{"formula": "FeSi-type ReSi", "xc": "PET-OMAD-S (machine-learned potential)", "polycrystalline longitudinal sound velocity [km s⁻¹]": 5.306, "shear sound speed (polycrystalline) [km s⁻¹]": 2.689, "elastic Debye temperature θD [K]": 377.2, "expt.": "Debye temperature = 420 K (FeSi type, calorimetric, extrapolated to 0 K)"}
{"formula": "Mo3Ni", "sg": "Pm-3m", "xc": "PET-OMat-S (machine-learned potential)", "polycrystalline longitudinal sound velocity [km s⁻¹]": 5.309, "shear sound speed (polycrystalline) [km s⁻¹]": 2.156, "elastic Debye temperature θD [K]": 298.3}
{"formula": "LiRhIn2", "sg": "Fm-3m", "xc": "PET-OMAD-S (machine-learned potential)", "polycrystalline longitudinal sound velocity [km s⁻¹]": 4.176, "shear sound speed (polycrystalline) [km s⁻¹]": 2.112, "elastic Debye temperature θD [K]": 276.5}
{"formula": "half-Heusler ScNiSb", "xc": "PET-OMAD-S (machine-learned potential)", "polycrystalline longitudinal sound velocity [km s⁻¹]": 5.310, "shear sound speed (polycrystalline) [km s⁻¹]": 3.039, "elastic Debye temperature θD [K]": 381.3}
{"formula": "cubic ZnTe", "sg": "F-43m", "case": "pressurized to 2 GPa", "xc": "PET-OMAD-S (machine-learned potential)", "polycrystalline longitudinal sound velocity [km s⁻¹]": 3.864, "shear sound speed (polycrystalline) [km s⁻¹]": 1.979, "elastic Debye temperature θD [K]": 220.1, "expt.": "ZnTe (F-43m) at ambient pressure: longitudinal speed of sound = 3.8 km/s (298 K); ZnTe (zincblende, F-43m) at ambient pressure: Debye temperature = 223 K (from elastic constants, low-temperature limit)"}
{"formula": "trigonal AlBN2", "sg": "P3m1", "case": "-2.4% (10-10) biaxial strain", "xc": "PBEsol", "polycrystalline longitudinal sound velocity [km s⁻¹]": 11.39, "shear sound speed (polycrystalline) [km s⁻¹]": 6.206, "elastic Debye temperature θD [K]": 1031}
{"formula": "cubic ordered Ta0.5Nb0.5Mo", "sg": "Fm-3m", "xc": "PET-OMat-S (machine-learned potential)", "polycrystalline longitudinal sound velocity [km s⁻¹]": 5.064, "shear sound speed (polycrystalline) [km s⁻¹]": 2.237, "elastic Debye temperature θD [K]": 293.0}
{"formula": "AlBAs2", "sg": "P-4m2", "case": "-1% biaxial strain in the (001) plane", "xc": "PBEsol", "polycrystalline longitudinal sound velocity [km s⁻¹]": 6.472, "shear sound speed (polycrystalline) [km s⁻¹]": 3.770, "elastic Debye temperature θD [K]": 477.7}
{"formula": "cubic BaH2", "sg": "Fm-3m", "xc": "PET-OMAD-S (machine-learned potential)", "polycrystalline longitudinal sound velocity [km s⁻¹]": 3.868, "shear sound speed (polycrystalline) [km s⁻¹]": 2.256, "elastic Debye temperature θD [K]": 273.4}
{"formula": "AlSb", "sg": "F-43m", "case": "+1.5% biaxial strain in the (110) plane", "xc": "PBEsol", "polycrystalline longitudinal sound velocity [km s⁻¹]": 4.590, "shear sound speed (polycrystalline) [km s⁻¹]": 2.640, "elastic Debye temperature θD [K]": 281.7, "expt.": "unstrained AlSb (F-43m): longitudinal speed of sound = 4.85 km/s (298 K), transverse speed of sound = 2.84 km/s; unstrained AlSb (zincblende, F-43m): Debye temperature = 292 K (300 K)"}
{"formula": "cubic LaIn3", "sg": "Pm-3m", "xc": "PET-OMAD-S (machine-learned potential)", "polycrystalline longitudinal sound velocity [km s⁻¹]": 3.499, "shear sound speed (polycrystalline) [km s⁻¹]": 1.881, "elastic Debye temperature θD [K]": 211.2, "expt.": "Debye temperature = 170 K (AuCu3 type, calorimetric, specific heat)"}
{"formula": "rhombohedral ZnGeN2", "sg": "R-3m", "case": "-1.2% (0001) biaxial strain", "xc": "PBEsol", "polycrystalline longitudinal sound velocity [km s⁻¹]": 7.193, "shear sound speed (polycrystalline) [km s⁻¹]": 3.864, "elastic Debye temperature θD [K]": 610.7}
{"formula": "cubic HfSTe", "sg": "F-43m", "xc": "PBEsol", "polycrystalline longitudinal sound velocity [km s⁻¹]": 3.064, "shear sound speed (polycrystalline) [km s⁻¹]": 1.665, "elastic Debye temperature θD [K]": 185.1}
{"formula": "half-Heusler TiPdGe", "xc": "PET-OMat-S+D3(BJ) (machine-learned potential)", "polycrystalline longitudinal sound velocity [km s⁻¹]": 5.551, "shear sound speed (polycrystalline) [km s⁻¹]": 2.739, "elastic Debye temperature θD [K]": 355.7}
{"formula": "cubic ordered Zr0.25Ti0.75C", "sg": "Pm-3m", "xc": "PBEsol", "polycrystalline longitudinal sound velocity [km s⁻¹]": 9.492, "shear sound speed (polycrystalline) [km s⁻¹]": 5.758, "elastic Debye temperature θD [K]": 859.9}
{"formula": "CsK3I4", "sg": "Pm-3m", "xc": "PBEsol", "polycrystalline longitudinal sound velocity [km s⁻¹]": 2.362, "shear sound speed (polycrystalline) [km s⁻¹]": 1.273, "elastic Debye temperature θD [K]": 117.0}
{"formula": "β-SnTe", "xc": "PBE", "polycrystalline longitudinal sound velocity [km s⁻¹]": 3.285, "shear sound speed (polycrystalline) [km s⁻¹]": 1.880, "elastic Debye temperature θD [K]": 194.4, "expt.": "longitudinal speed of sound = 3005 m/s, transverse speed of sound = 1838 m/s, Debye temperature = 150 K (rock salt, 300 K)"}
{"formula": "MgCu2-type SrAl2", "xc": "PET-OMAD-S (machine-learned potential)", "polycrystalline longitudinal sound velocity [km s⁻¹]": 5.323, "shear sound speed (polycrystalline) [km s⁻¹]": 3.235, "elastic Debye temperature θD [K]": 374.6}
{"formula": "tetragonal AlBP2", "sg": "P-4m2", "case": "-0.75% (110) biaxial strain", "xc": "PBEsol", "polycrystalline longitudinal sound velocity [km s⁻¹]": 9.084, "shear sound speed (polycrystalline) [km s⁻¹]": 5.313, "elastic Debye temperature θD [K]": 702.8}
{"formula": "cubic ordered CuBr0.25Cl0.75", "sg": "P-43m", "xc": "PBE", "polycrystalline longitudinal sound velocity [km s⁻¹]": 3.747, "shear sound speed (polycrystalline) [km s⁻¹]": 1.600, "elastic Debye temperature θD [K]": 195.7}
{"formula": "wurtzite BP", "xc": "PBEsol", "polycrystalline longitudinal sound velocity [km s⁻¹]": 11.37, "shear sound speed (polycrystalline) [km s⁻¹]": 7.390, "elastic Debye temperature θD [K]": 1067, "expt.": "BP (F-43m): Debye temperature = 985 K"}
{"formula": "trigonal SrMg2N2", "sg": "P-3m1", "case": "+1.6% (0001) biaxial strain", "xc": "PBEsol", "polycrystalline longitudinal sound velocity [km s⁻¹]": 7.008, "shear sound speed (polycrystalline) [km s⁻¹]": 4.349, "elastic Debye temperature θD [K]": 584.7}
{"formula": "cubic Laves phase Au2Bi", "case": "pressurized to 6 GPa", "xc": "PET-OMAD-S (machine-learned potential)", "polycrystalline longitudinal sound velocity [km s⁻¹]": 3.440, "shear sound speed (polycrystalline) [km s⁻¹]": 1.409, "elastic Debye temperature θD [K]": 175.2, "expt.": "Au2Bi (cubic Laves phase, Fd-3m) at ambient pressure: Debye temperature = 153 K (single crystal, calorimetric, low-temperature heat capacity)"}
{"formula": "rock-salt PbSe", "sg": "Fm-3m", "case": "pressurized to 8 GPa", "xc": "PBE", "polycrystalline longitudinal sound velocity [km s⁻¹]": 3.732, "shear sound speed (polycrystalline) [km s⁻¹]": 1.945, "elastic Debye temperature θD [K]": 217.9, "expt.": "PbSe (Fm-3m) at ambient pressure: transverse speed of sound = 1750 m/s (300 K, ultrasonic pulse-echo), Debye temperature = 138 K (200 K, calorimetric); PbSe (NaCl type, Fm-3m) at ambient pressure: longitudinal speed of sound = 3220 m/s"}
{"formula": "antifluorite Rb2Te", "xc": "PET-OMAD-S (machine-learned potential)", "polycrystalline longitudinal sound velocity [km s⁻¹]": 2.477, "shear sound speed (polycrystalline) [km s⁻¹]": 1.339, "elastic Debye temperature θD [K]": 120.8}
{"formula": "Al4SbP3", "sg": "P-43m", "xc": "PET-OMAD-S (machine-learned potential)", "polycrystalline longitudinal sound velocity [km s⁻¹]": 6.370, "shear sound speed (polycrystalline) [km s⁻¹]": 3.506, "elastic Debye temperature θD [K]": 412.8}
{"formula": "zinc-blende ZnSe", "sg": "F-43m", "case": "at 2 GPa", "xc": "PET-OMAD-S (machine-learned potential)", "polycrystalline longitudinal sound velocity [km s⁻¹]": 4.427, "shear sound speed (polycrystalline) [km s⁻¹]": 2.247, "elastic Debye temperature θD [K]": 268.8, "expt.": "ZnSe (F-43m) at ambient pressure: longitudinal speed of sound = 4.37 km/s, transverse speed of sound = 2.46 km/s; ZnSe (cubic, F-43m) at ambient pressure: Debye temperature = 270 K (single crystal)"}
{"formula": "Ru3Mo", "sg": "Pm-3m", "xc": "PBEsol", "polycrystalline longitudinal sound velocity [km s⁻¹]": 6.859, "shear sound speed (polycrystalline) [km s⁻¹]": 3.854, "elastic Debye temperature θD [K]": 532.1}
{"formula": "rock-salt TiC", "sg": "Fm-3m", "xc": "PET-MAD-S 1.6 (machine-learned potential)", "polycrystalline longitudinal sound velocity [km s⁻¹]": 9.994, "shear sound speed (polycrystalline) [km s⁻¹]": 6.053, "elastic Debye temperature θD [K]": 916.9, "expt.": "longitudinal speed of sound = 10.03 km/s (298 K), transverse speed of sound = 6.1 km/s (ceramic, 96% dense, pulse-echo ultrasonic), Debye temperature = 935 K (300 K)"}
{"formula": "inverse perovskite Sr3NSb", "case": "+1.6% (111) biaxial strain", "xc": "PBEsol", "polycrystalline longitudinal sound velocity [km s⁻¹]": 4.521, "shear sound speed (polycrystalline) [km s⁻¹]": 2.864, "elastic Debye temperature θD [K]": 310.1}
{"formula": "cubic HgTe", "sg": "F-43m", "xc": "PBEsol", "polycrystalline longitudinal sound velocity [km s⁻¹]": 2.779, "shear sound speed (polycrystalline) [km s⁻¹]": 1.337, "elastic Debye temperature θD [K]": 137.4, "expt.": "longitudinal speed of sound = 2.76 km/s (298 K), Debye temperature = 141.5 K"}
{"formula": "cubic LiF", "sg": "Fm-3m", "xc": "LDA", "polycrystalline longitudinal sound velocity [km s⁻¹]": 7.714, "shear sound speed (polycrystalline) [km s⁻¹]": 4.659, "elastic Debye temperature θD [K]": 782.4, "expt.": "longitudinal speed of sound = 7.149 km/s (NaCl structure, polycrystal, derived from elastic constants and density, VRH average), transverse speed of sound = 4.305 km/s (NaCl structure, polycrystal, derived from elastic constants and density, VRH average), Debye temperature = 730 K"}